Calculated properties

Formula & Space group & System & Theory & Remark & Result & lab value \\
\hline
Lu₃Ni₂Au & P4/mmm, tetragonal & - & DFT (PBEsol) & - & volumetric mass density 12.57 g cm⁻³; mean distance to the closest neighbouring atom 2.860 Å; lattice constant a 3.315 Å; length of lattice vector c 10.09 Å; average Lu-site bond length (14 nearest neighbors) 3.077 Å & - \\
In2Al2N3As & Cmm2 & - & HSE06 hybrid DFT & without LO-TO splitting & maximum zone-center phonon frequency (no LO-TO splitting) 616 cm⁻¹ & - \\
Ni2Cu3Al2 & C2/m & - & BEEF-vdW & - & average DOS within approximately ±0.4 eV of the Fermi level 0.423 states/eV per atom & - \\
L11 PtCu & - & - & r2SCAN meta-GGA & - & volume 13.6 Å³/atom & - \\
B8 AlAs & - & +2.4% biaxial strain in the (0001) plane, other dimensions held & DFT (PBEsol) & without LO-TO splitting & maximum zone-center phonon frequency (no LO-TO splitting) 383 cm⁻¹ & unstrained AlAs (zinc blende, F-43m): highest zone-centre phonon = 363 cm⁻¹ (Raman) \\
MgTaIrZn & F-43m, cubic & - & WC & - & calculated E_gap 0.00 eV & - \\
Ga₄AlP₄As & I-4m2, tetragonal & - & DFT (PBEsol) & - & formation energy -0.42 eV atom⁻¹ & - \\
Ba₂AlTaO₆ & Fm-3m, cubic & at 10 GPa & DD-PBE0 & - & calculated E_gap 5.58 eV & - \\
NbRu₃ & P6₃/mmc, hexagonal & - & r2SCAN+SOC & - & volume 14.5 Å³/atom & - \\
Ta₃Mo₅ & C2, monoclinic & - & r2SCAN+SOC & - & formation energy -0.16 eV atom⁻¹ & - \\
Li2MgHfSe4 & P2/m & - & DFT (PBEsol) & - & lowest optical-branch frequency at the BZ center (negative for an imaginary mode) 50.15 cm⁻¹ & - \\
Cd₃Hg₂Te₅ & R3m, rhombohedral & - & WC & doubtful: the gap is so narrow that the bands may be crossed or inverted & calculated E_gap 0.08 eV & - \\